Q: What does HSE06@PBE give for trigonal ordered Ga0.5Al0.5As (11-20) in No. 156 (4.0 Å thick film)?
A: The computed energy gap is 2.61 eV.

Q: What does DFT (PBEsol) give for Ga3AlPAs3 in R3m?
A: The computed energy gap is 0.91 eV.

Q: What does optB86b-vdW give for rhombohedral AgKHN in No. 160?
A: The computed energy gap is 0.00 eV.

Q: What does r2SCAN+D4 give for orthorhombic Zn4HgSe4Te in No. 44?
A: The computed energy gap is 0.80 eV.

Q: What does DFT (PBE) give for monoclinic ordered In0.6Ga0.4Sb (100) in No. 5 (5.0 Å thick film)?
A: The computed energy gap is 0.00 eV.

Q: What does GW (G0W0@PBEsol) give for NaLiTa2O6 in R3?
A: The computed energy gap is 4.92 eV.

Q: What does PBE0@PBE give for monoclinic GaAlIn2O6 in No. 8?
A: The computed energy gap is 4.03 eV.

Q: What does DFT (LDA) give for an isolated sheet of monoclinic ordered WS1.2Se0.8 in No. 8 (2 ML)?
A: The computed energy gap is 1.32 eV.

Q: What does RPBE give for 4H-copper in No. 194?
A: The computed energy gap is 0.00 eV.
In the lab, Cu (Fm-3m) shows a band gap of 0 eV (a metal, no gap).

Task: estimate the DFT (LDA) result for a thin film exposing the (11-20) face of KBiS2 (potassium bismuth sulfide) (around 10 angstroms thick, outermost potassium swapped out for sodium).
Answer: computed energy gap 1.03 eV

Q: What does DFT (PBEsol) give for the (100) surface of GeSiO4 in C2/m (8.7 Å film)?
A: The computed energy gap is 0.27 eV.

Task: estimate the DFT (LDA) result for a thin film exposing the (10-10) face of NiTe (nickel(II) telluride) (with a thickness of about 10 Å).
Answer: computed energy gap 0.00 eV

Task: estimate the hybrid DFT (HSE06) result for hexagonal ordered Ge1.5Sn1.5N4 in No. 174.
Answer: computed energy gap 2.08 eV

Task: estimate the HSE06@PBE result for cubic ordered GaAs0.75P0.25 in No. 215.
Answer: computed energy gap 1.21 eV
Experimentally, GaAs0.75P0.25 (alloy, F-43m) has a band gap of 1.72 eV (film, photoluminescence).

Task: estimate the DFT (r2SCAN) result for TiNb2Co4Al5 in Pm.
Answer: computed energy gap 0.00 eV

Q: What does HSE06@PBE give for an isolated sheet of monoclinic ordered Sb2S1.5Te1.5 in No. 8 (2 ML)?
A: The computed energy gap is 0.66 eV.

Task: estimate the PBE+D3(BJ) result for orthorhombic CuAl (001) in No. 59 (5.2 Å thick film).
Answer: computed energy gap 0.00 eV
In the lab, bulk CuAl (body-centered orthorhombic) shows a band gap of 0 eV (metallic, no gap).

Q: What does PW91 give for c-boron nitride (110) (5.1 Å thick film)?
A: The computed energy gap is 2.60 eV.
When bulk BN (zincblende, F-43m) is measured, the band gap is 6.4 eV (300 K).

Task: estimate the DFT (r2SCAN) result for an isolated sheet of berndtite (tin disulfide) in No. 164 (2 ML).
Answer: computed energy gap 1.73 eV
Experiment gives SnS2 (P-3m1) a band gap of 2.27 eV (monolayer).

Q: What does DFT (PBE) give for tetragonal Al3Cu (110) in No. 123 (7.9 Å thick film)?
A: The computed energy gap is 0.00 eV.

Q: What does DFT (PBE) give for In10Al2AsPSb10 in P1?
A: The computed energy gap is 0.00 eV.

Task: estimate the DFT (PBEsol) result for an isolated sheet of As2S3 (arsenic(III) sulfide).
Answer: computed energy gap 2.34 eV

Task: estimate the DFT (PBE) result for the (110) surface of Si3Ge2C3 in Fmm2 (9.5 Å film) (remark: doubtful: the gap is so narrow that the bands may be crossed or inverted).
Answer: computed energy gap 0.06 eV

Task: estimate the RPBE result for orthorhombic Ta2C (tantalum hemicarbide) in No. 60.
Answer: computed energy gap 0.00 eV
Measurements on Ta2C (hexagonal) find a band gap of 0 eV (metallic, no gap).

Task: estimate the r2SCAN+rVV10 result for Hf2ZrS2Se4 in Cm.
Answer: computed energy gap 0.69 eV

Task: estimate the DFT (LDA) result for rhombohedral LiOsO3 (lithium osmate) in No. 167.
Answer: computed energy gap 0.00 eV

Q: What does DFT (LDA) give for a (100) slab of tetragonal ZrO2 (zirconium dioxide) in No. 137 (9.1 Å thick film)?
A: The computed energy gap is 3.02 eV.
Measurements on bulk ZrO2 (tetragonal, P42/nmc) find a band gap of 5.8 eV.

Task: estimate the HSE06@PBE result for B1 zinc oxide (001) (6.4 Å thick film).
Answer: computed energy gap 2.46 eV
As measured, bulk ZnO (phase not stated) has a band gap of 3.2 eV (near room temperature).

Q: What does HSE06@PBE give for a thin film exposing the (010) face of Au2RbCsSe2 (thickness ≈ 11 Å, indices referred to the ordered cell)?
A: The computed energy gap is 2.43 eV.

Task: estimate the rev-vdW-DF2 result for a (110) slab of monoclinic In2O3 (indium(III) oxide) in No. 12 (12.7 Å thick film).
Answer: computed energy gap 0.92 eV
In experiments on bulk In2O3 (cubic bixbyite, Ia-3), the band gap is 2.9 eV.

Q: What does HSE06@PBE give for zinc-blende Si0.5Ge0.5 (110) (hydrogen-terminated film, 15.9 Å thick)?
A: The computed energy gap is 1.53 eV.
When Si0.5Ge0.5 (alloy, amorphous) is measured, the optical gap is 1.43 eV (film, hydrogenated a-Si,Ge:H, about 50 at.% Ge, magnetron sputtered, Tauc plot).

Task: estimate the optB88-vdW result for triclinic In4AsPO10 in No. 1.
Answer: computed energy gap 1.76 eV